Computed values

Calculations on the (110) surface of SnSeS (Imma) (5.3 Å film) with r²SCAN yield a valence band maximum below the vacuum level of 5.94 eV.

With GGA-PBE, we obtain for the (11-20) surface of wurtzite CdTe (P63mc) (7.0 Å film) a surface formation energy of 0.19 J m⁻².

Calculations on the (100) surface of K3PtO2 (P42/mnm) (6.3 Å film) with rev-vdW-DF2 yield a work function φ of 2.68 eV.

With LDA, we obtain for the (110) face of tetragonal InN3ScY (I4mm) (7.0 Å film) a conduction band minimum below the vacuum level of 3.22 eV.

Calculations on a 2D sheet of CdNiTe4Ti with LDA yield a near-Fermi-level density of states (DOS, window half-width ≈ 0.4 eV) of 0.849 states/eV per atom.

With LDA, we obtain for the neutral Hf self-interstitial in orthorhombic HfPtSi (Pnma) (24-atom cell, from the pure elements) (remark: doubtful: it includes the strain energy of another functional's geometry) a formation enthalpy of 6.60 eV.

With GGA-PBEsol, we obtain for orthorhombic Ge2MoSi4W2 (Fmm2) an atomic volume of 13.9 A^3/atom.

Calculations on the (010) face of monoclinic AsGa4P2Sb (Cm) (4.0 Å film) with HSE06@PBE yield a computed energy band gap of 2.20 eV.

Calculations on the (001) face of fcc Ag (6.1 Å film) with LDA yield a work function φ of 4.69 eV. When it is measured, the work function is 4.64 eV (fcc, single crystal, (001) face).

With MACE-MPA-0 (machine-learned potential), we obtain for InGa4As5 (R3m) a lowest q = 0 optical phonon frequency ν_opt (minus sign if imaginary) of 35.49 cm⁻¹.

Calculations on TaNbN2 (Imm2) with MACE-MPA-0 (machine-learned potential) yield a bulk modulus B of 407 GPa.

Calculations on a neutral O-site vacancy (next to 1 Al and 1 Si) in sillimanite (Al2O5Si) (32-atom cell, from the pure elements) with SevenNet-l3i5 (machine-learned potential) yield a formation enthalpy of 5.78 eV.

Calculations on a neutral Sb-site vacancy (next to 1 Ga and 3 In) in trigonal Ga2InSb3 (P3m1) (24-atom cell) with PBE+D3(BJ) (remark: doubtful: the moment doesn't fit the electron count, so bands are partly filled on this k-mesh) yield a total spin magnetic moment of the cell of 0.610 μB and a maximum site-projected spin moment of 0.053 μB.

Calculations on the (100) face of monoclinic AgCaGeY (C2/m) (11.0 Å film) with GGA-PBE yield a near-Fermi-level density of states (DOS, window half-width ≈ 0.2 eV) of 0.632 states/eV per atom.

With SevenNet-0 (machine-learned potential), we obtain for the (110) face of tetragonal CoFeNi (I4mm) (3.5 Å film) a surface formation energy of 1.85 J m⁻².

Calculations on a (11-20)-oriented slab of CMo (about 7 Å thick, with Ge for the outermost C) with GGA-PBE yield a work function φ of 4.68 eV.

Calculations on the (11-20) face of trigonal Si2Sr (P-3m1) (9.9 Å film) with vdW-DF-cx yield a computed energy band gap of 0.00 eV. In the lab, bulk Si2Sr (Si2Sr type, P4332) shows a band gap of 0.04 eV (thermal gap from carrier density at 180-300 K, Hall carrier density).

Calculations on monoclinic Al4As6GaIn2P (Cm) with GGA-PBE yield an electron effective mass of 0.07 m_e.

Calculations on a 2D sheet of 2H graphite (C) (1 layer) with rev-vdW-DF2 (remark: doubtful) yield a work function φ of 4.40 eV. Experiment gives C (graphene, P63/mmc) a work function of 4.6 eV (monolayer).

With r²SCAN, we obtain for the (010) surface of MnP-type PdGe (Pnma) (3.6 Å film) a work function φ of 4.92 eV.

Calculations on a neutral S-on-Sn antisite in a sheet of SnS2 (36-atom cell) with PBEsol+D3(BJ) yield a computed maximum bandgap in the neighbourhood of the Fermi energy of 1.443 eV and a computed HOMO-LUMO gap of 1.443 eV.

With GGA-PBEsol, we obtain for rhombohedral AgFeLiNi3O8 (R3m) a mass density of 5.689 g/cm^3, a mean nearest-neighbor separation of 1.915 angstrom, a cell length a of 5.843 angstrom, a unit-cell parameter c of 14.06 angstrom, a Li–neighbour distance averaged over the 4 closest atoms of 2.010 angstrom and an Ag–neighbour distance averaged over the 4 closest atoms of 2.081 angstrom.

Calculations on t-Te with GGA-PBE yield an atomic volume of 34.5 A^3/atom. In experiments on it, the volume is 34.00 Å³/atom (diffraction).

Calculations on trigonal Se with GGA-PBEsol yield a cell length a of 4.039 angstrom and a unit-cell parameter c of 5.125 angstrom. Experimentally, Se (P3221) has a = 4.36 Å (γ, hexagonal).

With GFN1-xTB (tight binding), we obtain for cubic C3Ge5 (P-43m) a computed HOMO-LUMO gap of 0.000 eV.

Calculations on the (010) face of orthorhombic Si4TiV (Amm2) (6.9 Å film) with GGA-PBEsol yield a near-Fermi-level density of states (DOS, window half-width ≈ 0.2 eV) of 0.501 states/eV per atom.

With SevenNet-0+D3(BJ) (machine-learned potential), we obtain for a 2D sheet of orthorhombic HgO4S (Pmn21) (1 layer) a cleavage energy Ecl of 0.58 J m⁻².

Calculations on a neutral W interstitial in NbW2MoS8 (P-6m2) (36-atom cell) with vdW-DF (remark: doubtful: the cells may differ in a second way, such as a distortion that only some of them made, so their differences needn't come from the stated change) yield a near-Fermi-level density of states (DOS, window half-width ≈ 0.4 eV) of 0.361 states/eV per atom.

With GGA-PBEsol, we obtain for Mg at the Ga position (next to 4 Sb) in orthorhombic Ga4In2P3Sb3 (Pmm2) (1 in 8) a substitutional energy of 0.12 eV.

Calculations on a neutral In-on-Al antisite in ScInAlN3 (P3m1) (24-atom cell) with LDA yield a mean radial displacement of the defect's first coordination shell (positive outward) of 0.102 angstrom and a maximum atomic displacement in the host lattice of 0.104 angstrom.

With GGA-PBE, we obtain for the (100) face of orthorhombic TiW2 (Fmmm) (4.7 Å film) a near-Fermi-level density of states (DOS, window half-width ≈ 0.2 eV) of 1.061 states/eV per atom.

Calculations on hexagonal MoN2Ti (P-6m2) with vdW-DF-cx yield a near-Fermi-level density of states (DOS, window half-width ≈ 0.4 eV) of 0.330 states/eV per atom.